DFT (LDA) gives a Nb-on-Zr substitution in tetragonal zirconia (1 in 8) (remark: doubtful) a maximum spin magnetic moment on a single atom of 0.411 μB. DFT (LDA) gives a neutral As-on-Ga antisite (site 3 of 5) in In₂Ga₅As₇ (P1, no. 1) (28-atom cell) a maximum spin magnetic moment on a single atom of 0.000 μB. DFT-PBE predicts that Mn₃BiO₈ (R3̄m, no. 166) has a maximum spin magnetic moment on a single atom of 2.653 μB. DFT-HSE06 predicts that MnSe (manganese selenide) (C2/m, no. 12) (under +2% of biaxial strain in the (11-20) plane) has a maximum spin magnetic moment on a single atom of 4.408 μB. DFT-PBEsol predicts that an As-on-S substitution in rock-salt barium sulfide (Fm3̄m, no. 225) (1 in 16) has a maximum spin magnetic moment on a single atom of 0.299 μB. DFT-PBEsol gives a Nb-on-Hf substitution (site 1 of 2) in ordered HfGe₀.₅Si₀.₅O₄ (I4̄, no. 82) (1 in 4) a maximum spin magnetic moment on a single atom of 0.747 μB. Experiment gives CoCl2 (rhombohedral, R-3m) an ordered moment of 3.1 μB (for Co, neutron diffraction). DFT-HSE06 gives CoCl₂ (cobalt chloride) (C2/m, no. 12) a maximum spin magnetic moment on a single atom of 2.690 μB. DFT-HSE06 gives a sheet of ordered Sn₀.₂₅Ge₀.₂₅Si₀.₅CrSe₃ a maximum spin magnetic moment on a single atom of 3.282 μB. DFT-PBEsol gives BaFe₂S₄ (P6₃, no. 173) a maximum spin magnetic moment on a single atom of 2.668 μB. PBEsol+U gives the (0001) surface of Li2MnO2 (P-3m1) (15.7 Å film) a maximum spin magnetic moment on a single atom of 4.555 μB. DFT-r2SCAN gives HfTiV2O8 (P1) a maximum spin magnetic moment on a single atom of 1.056 μB and a mixing energy relative to HfVO₄ and TiVO₄ in the Pc structure of 12.23 meV per atom. DFT-r2SCAN predicts that a neutral missing As atom in cubic boron arsenide (54-atom cell) has a maximum spin magnetic moment on a single atom of 0.104 μB. vdW-DF2 predicts that a (112̄0)-oriented ordered MnS₀.₅Se₀.₅ surface (P3m1, no. 156) (8.0 Å film) (remark: not the ground state) has a maximum spin magnetic moment on a single atom of 4.682 μB. DFT-PBEsol gives a (112̄0)-oriented KTiS₂ surface (R3̄m, no. 166) (3.7 Å film) a maximum spin magnetic moment on a single atom of 0.837 μB. DFT (LDA) predicts that a (110)-oriented Fe₂CoNiB₂ surface (Fmm2, no. 42) (5.3 Å film) (remark: doubtful) has a maximum spin magnetic moment on a single atom of 2.454 μB. DFT-PBEsol predicts that Li₂FeCoO₄ (R3̄m, no. 166) has a maximum spin magnetic moment on a single atom of 0.869 μB. DFT-PBE gives CsKMnH₆ (F4̄3m, no. 216) a maximum spin magnetic moment on a single atom of 2.823 μB. As measured, BiFeO3 (R3c) has an ordered moment of 3.9 μB (for Fe, give or take 0.2, including the spin that spreads onto neighbouring oxygen, at 5 K, by inelastic neutron scattering, on a single crystal). r2SCAN+rVV10 gives rhombohedral bismuth ferrite (R3c, no. 161) a maximum spin magnetic moment on a single atom of 3.747 μB. DFT-r2SCAN gives Y₆Sc₆In₃SiN₁₄ (Cm, no. 8) a maximum spin magnetic moment on a single atom of 0.251 μB. rev-vdW-DF2 predicts that a sheet of FeGaCl₆ (R3, no. 146) (2 layers) (remark: doubtful: the run may have ended in a false, metastable or unconverged electronic or spin state) has a maximum spin magnetic moment on a single atom of 0.941 μB. As measured, SrRuO3 (Pnma) has an ordered moment of 1.4 μB (perovskite, for Ru, neutron diffraction). DFT-PBE gives SrRuO3 (Pnma) (remark: doubtful: differences from other cells or methods may come from unequal k-meshes, smearings or other settings) a maximum spin magnetic moment on a single atom of 1.092 μB. DFT (LDA) predicts that H₂FeSO₅ (C2/c, no. 15) has a maximum spin magnetic moment on a single atom of 3.553 μB. DFT-PBE gives the (001) surface of EuS (europium sulfide) (Fm3̄m, no. 225) (11.4 Å film) a maximum spin magnetic moment on a single atom of 6.770 μB. DFT-r2SCAN predicts that a neutral Cs vacancy (site 2 of 2) in Cs2ZrBr3I3 (R3m) (36-atom cell) has a maximum spin magnetic moment on a single atom of 0.055 μB.